Computed values

Calculations on Cs2NaFeCl6 double perovskite (Fm-3m) with PBEsol yield a largest local magnetic moment (spin contribution) of 3.900 μB. Measurements on it find an ordered moment of 3.4 μB (for Fe, 1.5 K, neutron powder diffraction).
With LAK, we obtain for CrNiF6 (R-3) a largest local magnetic moment (spin contribution) of 2.051 μB.
Calculations on rhombohedral nickel(III) fluoride (R-3c) with TPSS yield a largest local magnetic moment (spin contribution) of 0.848 μB.
Calculations on rhombohedral CrWCl6 (R-3) with HSE06 (remark: not the ground state) yield a largest local magnetic moment (spin contribution) of 2.699 μB.
With LDA, we obtain for Ag2MnSnS4 (I-42m) a largest local magnetic moment (spin contribution) of 4.533 μB.
Calculations on orthorhombic copper metagermanate (-1.5% uniaxial strain along [010]) with r²SCAN (remark: not the ground state) yield a largest local magnetic moment (spin contribution) of 0.686 μB.
Calculations on tetragonal iron(III) arsenate (I41md) with HSE06 (remark: doubtful: the run may have ended in a false, metastable or unconverged electronic or spin state) yield a largest local magnetic moment (spin contribution) of 0.916 μB. Experiment gives FeAsO4 (P21/c) an ordered moment of 4.01 μB (for Fe, 4.2 K, time-of-flight neutron powder diffraction).
With PBEsol0, we obtain for tetragonal Cs2MoOF5 (I4mm) (-2.4% biaxial strain in the (001) plane) a largest local magnetic moment (spin contribution) of 0.524 μB, an energy relative to the unstrained structure of 1.826 meV/atom and a mean in-plane stress σ∥ (positive = tensile) of -0.601 GPa.